Compound & Space group & Case & measured & Functional & Volume [Å3/atom] \\
\hline
Al2B3P5 & Imm2 & - & - & PET-OMAD-S (machine-learned potential) & 14.6 \\
half-Heusler GeNiZr & - & ε_biax = +3% in the (001) plane & - & PET-OMat-S (machine-learned potential) & 17.7 \\
trigonal AuIn₂Ni & #164 & - & - & HSE06 & 19.8 \\
rhombohedral Au₃KNa₂PSb & #160 & - & - & PET-OMat-S (machine-learned potential) & 25.8 \\
MgCdAg2 & Fm-3m & - & volume 18.29 Å³/atom (diffraction) & PBEsol & 17.9 \\
cubic MgNi₄Ti & #216 & - & - & r2SCAN & 12.4 \\
K2PdSe2 & Immm & - & - & PET-OMAD-S (machine-learned potential) & 26.3 \\
tetragonal CoHfP₂Ru & #119 & - & - & PET-OMat-S (machine-learned potential) & 13.6 \\
LaScPd2Ga2 & P-3m1 & - & - & r2SCAN+rVV10 & 19.8 \\
Li6PO5I & F-43m & - & - & r2SCAN+D3(BJ)-ATM & 11.2 \\
tetragonal AgAlNi₂O₄ & #121 & ε_biax = +2.4% in the (110) plane & - & HSE03 & 12.0 \\
orthorhombic O₈Sn₃V & #71 & - & - & HSEsol & 11.2 \\
orthorhombic Ca₃SSe₂ & #71 & - & - & LDA & 23.3 \\
MgHg2SSe2 & P3m1 & - & - & BLYP & 24.2 \\
α-AuTi₃ & - & - & volume 17.83 Å³/atom (diffraction) & HISS & 16.6 \\
rhombohedral F₆SrV & #166 & - & - & r2SCAN & 12.7 \\